rVV10+U run on scheelite-type strontium molybdate(VI) (I4₁/a) finished: hole mass (harmonic mean over directions) = 2.521 m_e
HSE06 run on triclinic Zr₄ZnCdO (P-1) finished: volume = 18.5 Å³ per atom
GLLB-SC run on monoclinic aluminium monotelluride (C2/m), atomically thin sheet, number of layers: 1 finished: theoretical smallest direct gap = 3.264 eV
HSE12 run on (10-10) trigonal MgZn₂O₃ surface (P-3m1), slab thickness = 10.4 Å finished: theoretical band gap = 1.78 eV; vs experiment: MgZn2O3 (alloy, P63mc): band gap = 3.99 eV (film, optical transmission)